Calculated properties

Compound & expt. & Theory & Mean atomic volume [Å³/atom] \\
\hline
double perovskite dicesium sodium yttrium hexachloride & volume 30.97 Å³/atom (diffraction) & PET-OMat-S+D3(BJ) (machine-learned potential) & 30.8 \\